compound; space group; system; functional; calculated band gap [eV]; lab value
HgZnTe2; P3m1; -; r²SCANh; 0.95; -
SnO; -; sheet, +4% uniaxial strain in its plane, at right angles to a shortest lattice vector, other dimensions held; HSE06@PBE; 3.32; -
ordered GeS1.25Se0.75; -; free-standing 2D crystal, in the Sn4S5Se3 lattice; PBE; 0.47; -
ordered In0.5Ga0.5N; P-4m2; -; PBE; 0.19; In0.5Ga0.5N (alloy, wurtzite, P63mc): band gap 1.75 eV (film, 295 K, optical absorption)
ZnSiO3 (zinc metasilicate); Ibam; -; LDA; 3.49; -
cristobalite-type boron phosphate; -; -1.5% [110] uniaxial strain; PBE; 7.28; -
coesite (silicon dioxide); -; -; HSE06@PBE; 7.48; SiO2 (amorphous, fused silica): band gap 8.7 eV
LiCaSb (lithium calcium antimonide); P4/nmm; +3% equibiaxial strain in (001); PBEsol; 0.79; -
ordered Sn0.25Si0.25Ge0.5; Fmm2; +3% equibiaxial strain in (001); PBEsol; 0.00; -
VOF3 (vanadyl trifluoride); P2_1/c; +1.5% equibiaxial strain in (010); LDA; 3.21; -
Pb2SnTiO6 (lead tin titanium oxide); Amm2; +1% equibiaxial strain in (001); PBEsol; 2.21; -
Y2GeSiO7; Cm; [001] axis strained by +1.5%, remaining dimensions unchanged; PBE; 4.34; -